{"compound": "monoclinic ScB3N4", "space_group": "C2/m, monoclinic", "method": "vdW-DF2", "formation energy [eV/atom]": -1.3}
{"compound": "rhombohedral SiSn", "space_group": "R3m, rhombohedral", "system": "under biaxial strain of -1% in the (0001) plane", "method": "GFN1-xTB (tight binding)", "energy relative to the unstrained cell [meV/atom]": 1.909, "mean in-plane stress, positive in tension [GPa]": -1.127}
{"compound": "CsCl-type TaW", "method": "MACE-MPA-0 (machine-learned potential)", "bulk modulus [GPa]": 294}
{"compound": "hexagonal germanium carbide (GeC)", "space_group": "P63/mmc, hexagonal", "system": "at p = 2 GPa", "method": "LDA", "remark": "without LO-TO splitting", "highest zone-center phonon frequency [cm-1]": 905}
{"compound": "cubic lanthanum monoxide (LaO)", "space_group": "Fm-3m, cubic", "system": "using the CeO cell parameters", "method": "MACE-MPA-0 (machine-learned potential)", "longitudinal speed of sound in a polycrystal [km/s]": 6.420, "transverse speed of sound in a polycrystal [km/s]": 2.983, "elastic Debye temperature [K]": 401.2, "lab value": "unstrained LaO (Fm-3m): Debye temperature = 305 K (polycrystal, calorimetric, normal-state heat capacity)"}
{"compound": "monoclinic NiPdGeSi", "space_group": "Pm, monoclinic", "method": "PBEsol", "lattice constant a [Å]": 5.449, "lattice constant b [Å]": 3.452, "lattice constant c [Å]": 5.916, "density [g/cm³]": 7.934, "mean distance to the nearest neighbour [Å]": 2.370, "β of the conventional cell [°]": 90.28}
{"compound": "tetragonal SnCuO2", "space_group": "P4mm, tetragonal", "method": "r2SCAN+D3(BJ)", "density of states within about 0.2 eV of the Fermi level [states/eV per atom]": 0.380, "mean Fermi velocity [10⁵ m/s]": 3.756}
{"compound": "monoclinic PtPd3Ge2Si2", "space_group": "Pm, monoclinic", "method": "r2SCAN", "lattice constant a [Å]": 5.674, "lattice constant b [Å]": 3.569, "lattice constant c [Å]": 6.151, "density [g/cm³]": 9.540, "mean distance to the nearest neighbour [Å]": 2.450, "β of the conventional cell [°]": 90.19}
{"compound": "trigonal TaSnS2Se2", "space_group": "P3m1, trigonal", "system": "under biaxial strain of -2.4% in the (0001) plane", "method": "PBE+D3(BJ)", "density of states within about 0.2 eV of the Fermi level [states/eV per atom]": 0.298, "mean in-plane stress, positive in tension [GPa]": -4.215}
{"compound": "NbTi3Si4", "space_group": "Pmmm", "method": "SCAN", "density of states within about 0.2 eV of the Fermi level [states/eV per atom]": 0.544}
{"compound": "zinc oxide (ZnO)", "system": "uniaxial strain ∥ [1-100]: +1.6%", "method": "Tersoff (force field)", "energy relative to the unstrained cell [meV/atom]": 1.098, "uniaxial stress, positive in tension [GPa]": 1.749}
{"compound": "cubic W3Ru", "space_group": "Pm-3n, cubic", "method": "revPBE", "density of states within about 0.2 eV of the Fermi level [states/eV per atom]": 1.084}
{"compound": "hexagonal TiCo", "space_group": "P-6m2, hexagonal", "method": "LDA", "remark": "doubtful: it includes the strain energy of another functional's geometry", "formation energy [eV/atom]": -0.1, "lab value": "TiCo (Pm-3m): formation enthalpy = -82.6 kJ/mol (298 K, direct synthesis calorimetry)"}
{"compound": "orthorhombic Sb4S3Te3", "space_group": "Immm, orthorhombic", "system": "at p = 8 GPa", "method": "PET-OMat-S (machine-learned potential)", "volume [Å³/atom]": 24}
{"compound": "tetragonal SnSi9", "space_group": "I-4m2, tetragonal", "method": "PBE", "remark": "without LO-TO splitting", "highest zone-center phonon frequency [cm-1]": 484}
{"compound": "rhombohedral LiNbS3", "space_group": "R3c, rhombohedral", "system": "under biaxial strain of +1.5% in the (0001) plane", "method": "PBE", "volume [Å³/atom]": 20}